DFT results

IrPt3 intermetallic (space group Pm-3m, No. 221) by r2SCAN -> V/N 15.0 Å³ per atom
Cd3HgS2Te2 (space group R3m, No. 160) by BEEF-vdW -> V/N 32.0 Å³ per atom
ScNi2In intermetallic (space group Immm, No. 71) by HISS -> V/N 15.0 Å³ per atom
potassium vanadium manganese fluoride (K2VMnF6) (space group Fm-3m, No. 225) by r2SCAN -> V/N 14.3 Å³ per atom
barium strontium gallium oxide (BaSrGa4O8) (space group F-43m, No. 216) by r2SCAN -> V/N 13.0 Å³ per atom
magnesium cadmium sulfide (Mg4CdS5) (space group I-4m2, No. 119) by r2SCAN -> V/N 23.2 Å³ per atom
beryllium cadmium telluride (BeCd2Te3) (space group P3m1, No. 156), +1.2% biaxial strain in the (0001) plane by r2SCAN -> V/N 31.4 Å³ per atom
Zn4Mg2Se4TeS (space group Cm) by PBEsol -> V/N 23.9 Å³ per atom
B2 RhAl (space group Pm-3m) by HISS -> V/N 12.9 Å³ per atom
magnesium yttrium carbide (MgY3C) (space group Pm-3m, No. 221) by HISS+SOC -> V/N 24.9 Å³ per atom
Ge5SSe3Te (space group R3m), at 6 GPa by HSE06 -> V/N 20.9 Å³ per atom
AuAgSn (space group F-43m) by LDA -> V/N 21.1 Å³ per atom
strontium gallium aluminum telluride (SrGaAlTe4) (space group P4/nbm, No. 125) by r²SCAN+D3(BJ)-ATM -> V/N 32.8 Å³ per atom
silver cadmium tin sulfide (Ag2CdSnS4) (space group Pm, No. 6), +3% uniaxial strain along [100] by r2SCAN -> V/N 25.0 Å³ per atom
Mg2Rh (space group C2/m) by r2SCAN -> V/N 16.9 Å³ per atom
LuAlO3 (space group R-3c) by PBEsol+U+D4 -> V/N 9.7 Å³ per atom
strontium lanthanum silver germanide (SrLaAgGe) (space group F-43m, No. 216) by MACE-MPA-0 (machine-learned potential) -> V/N 27.5 Å³ per atom
RbLiTeF6 (space group P312, No. 149) by PBEsol+D3 -> V/N 17.5 Å³ per atom
BaMnSO (space group P2_1/m, No. 11) by PET-OMat-S (machine-learned potential) -> V/N 21.5 Å³ per atom
C15 MgZn2 (space group Fd-3m, No. 227) by r2SCAN -> V/N 16.0 Å³ per atom [lab value: MgZn2 (P63/mmc): volume = 16.23 Å³/atom (diffraction)]
brownmillerite Ba2In2O5 by r2SCAN -> V/N 17.0 Å³ per atom [lab value: volume = 16.97 Å³/atom (diffraction)]
Sn5GeSi3C (space group Cm, No. 8) by HSE12 -> V/N 24.6 Å³ per atom
Fr3CsBr4Cl4 (space group Amm2, No. 38) by PET-MAD-S 1.6 (machine-learned potential) -> V/N 40.9 Å³ per atom
Ba2SrB2O6 (space group R-3m) by PBEsol -> V/N 14.7 Å³ per atom
niobium arsenide (NbAs) (space group I4_1md, No. 109) by rev-vdW-DF2 -> V/N 17.8 Å³ per atom [lab value: volume = 17.39 Å³/atom (diffraction)]
Zn2SnSiAs4 (space group I-4, No. 82) by HSE06 -> V/N 23.5 Å³ per atom
aluminum selenide (Al2Se3) (space group R-3m, No. 166) by r²SCAN+D3(BJ) -> V/N 21.3 Å³ per atom [lab value: Al2Se3 (Cc): volume = 24.63 Å³/atom (diffraction)]
VRh7 intermetallic (space group Fm-3m, No. 225) by PET-MAD-S 1.6 (machine-learned potential) -> V/N 13.6 Å³ per atom
Na2MgZnSb2 (space group P-4m2) by AM05 -> V/N 26.3 Å³ per atom
Sn5SSe3Te (space group R3m, No. 160), -0.75% uniaxial strain along [0001] by PBEsol -> V/N 26.6 Å³ per atom
Al5P2As2Sb (space group I-4m2) by r2SCAN -> V/N 23.1 Å³ per atom
Sc6CoNi3Zn2 intermetallic (space group I4mm, No. 107) by HISS (remark: doubtful: the cells may be in different spin or electronic states, so their differences needn't come from the stated change) -> V/N 16.5 Å³ per atom